{"compound": "WSe₂", "space_group": "R3m", "system": "at the lattice parameters of WS₂", "method": "HSE06 hybrid DFT", "calculated bandgap energy [eV]": 1.21, "experiment": "unstrained WSe2 (2H, P63/mmc): band gap = 1.2 eV"}
{"compound": "BaI₂", "space_group": "I4/mmm", "method": "HSE06+D3", "calculated bandgap energy [eV]": 4.49}
{"compound": "In₄AlGaN₆", "space_group": "Pm", "system": "uniaxial strain ε = +2% along [100]", "method": "HSE06 hybrid DFT", "calculated bandgap energy [eV]": 1.17}
{"compound": "BaS2", "space_group": "I4/mcm", "system": "+0.5% biaxial strain in the (001) plane", "method": "HSE06 hybrid DFT", "calculated bandgap energy [eV]": 2.31, "experiment": "BaS2 (C2/c): optical gap = 2.7 eV (give or take 0.1, taken as an indirect gap, at room temperature, from a Tauc plot of transmittance, on a polycrystalline film)"}
{"compound": "MgGa₂GeN₄", "space_group": "I-42m", "system": "at the lattice parameters of MgAl₂GeN₄", "method": "revTPSS", "calculated bandgap energy [eV]": 2.37}
{"compound": "PdF2-type MgF₂", "system": "pressure: 4 GPa", "method": "HSE06 hybrid DFT", "calculated bandgap energy [eV]": 9.70, "experiment": "MgF2 (P42/mnm) at ambient pressure: band gap = 12.0 eV"}
{"compound": "Na₂HgSiS₄", "space_group": "I-42m", "system": "at the lattice parameters of Ag₂HgSiS₄", "method": "HSE06 hybrid DFT", "calculated bandgap energy [eV]": 2.47}
{"compound": "Sr2MnO2Cl2", "space_group": "I4/mmm", "system": "+0.8% uniaxial strain along [001]", "method": "r2SCAN meta-GGA", "remark": "doubtful: the gap is so narrow that the bands may be crossed or inverted", "calculated bandgap energy [eV]": 0.13}
{"compound": "ScKF₄", "space_group": "P4/mmm", "system": "at the lattice parameters of ScAgF₄", "method": "HSE06 hybrid DFT", "calculated bandgap energy [eV]": 7.72}
{"compound": "BaHfN2", "space_group": "P4/nmm", "method": "r2SCANh", "calculated bandgap energy [eV]": 2.32, "experiment": "band gap = 2.17 eV (polycrystal, optical absorption edge)"}
{"compound": "Cu₂CdSiSeSTe₂", "space_group": "P1", "method": "HISS", "calculated bandgap energy [eV]": 2.00}
{"compound": "LiLa₂NbO₆", "space_group": "P2₁/c", "method": "HSE06 hybrid DFT", "calculated bandgap energy [eV]": 5.16}
{"compound": "AlInSb₂", "space_group": "P-4m2", "method": "HSE06 hybrid DFT", "calculated bandgap energy [eV]": 1.21}
{"compound": "RbCsI₂O₆", "space_group": "Pm", "method": "vdW-DF3-opt2", "calculated bandgap energy [eV]": 2.45}
{"compound": "GaInS₃", "space_group": "Cmc2₁", "method": "rVV10", "calculated bandgap energy [eV]": 1.27, "experiment": "GaInS3 (P61): band gap = 2.73 eV (imaging spectroscopic ellipsometry)"}
{"compound": "Ta₂Nb₂Mn", "space_group": "Fmmm", "method": "HSE06 hybrid DFT", "calculated bandgap energy [eV]": 0.00}
{"compound": "V2Co3Al", "space_group": "P4/mmm", "method": "HISS", "calculated bandgap energy [eV]": 0.00}
{"compound": "Cu₂SnS₂Se", "space_group": "Imm2", "method": "r2SCAN+D3(BJ)", "calculated bandgap energy [eV]": 0.00}
{"compound": "LiBa₄CuC₂O₁₀", "space_group": "I-42m", "method": "r2SCAN0", "calculated bandgap energy [eV]": 3.86}
{"compound": "Y2Ni2GeSi", "space_group": "P-6m2", "system": "on the lattice of La2Ni2GeSi", "method": "PBEsol+U", "calculated bandgap energy [eV]": 0.00}
{"compound": "VWRhAg", "space_group": "Pmmm", "method": "DFT (PBEsol)", "calculated bandgap energy [eV]": 0.00}
{"compound": "Ti₃Ir₂Pt", "space_group": "P4/mmm", "system": "biaxial ε∥ = -1.2%, (001) plane", "method": "HSE06 hybrid DFT", "calculated bandgap energy [eV]": 0.00}
{"compound": "chalcostibite CuSbS₂", "system": "biaxial ε∥ = -2.4%, (100) plane", "method": "HSE06 hybrid DFT", "calculated bandgap energy [eV]": 1.47, "experiment": "CuSbS2 (Pnma): optical gap = 1.4 eV (taken as an indirect edge, at an unstated temperature, by diffuse reflectance, on a powder)"}
{"compound": "ZnSe", "space_group": "P3m1", "method": "RS-DDH", "calculated bandgap energy [eV]": 2.38, "experiment": "ZnSe (cubic, F-43m): band gap = 2.67 eV (300 K)"}